{"compound": "YPd2Ga", "space_group": "P63/mmc", "system": "at 9 GPa", "method": "GGA-PBEsol", "near-Fermi-level density of states (DOS, window half-width ≈ 0.2 eV) [states/eV per atom]": 0.505}
{"compound": "Ta2O5", "space_group": "Pmmn", "system": "+1.5% uniaxial strain along [010]", "experiment": "unstrained Ta2O5 (Amm2): band gap 4.0 eV (powder, diffuse reflectance)", "method": "GAM", "calculated minimum vertical band gap [eV]": 3.340}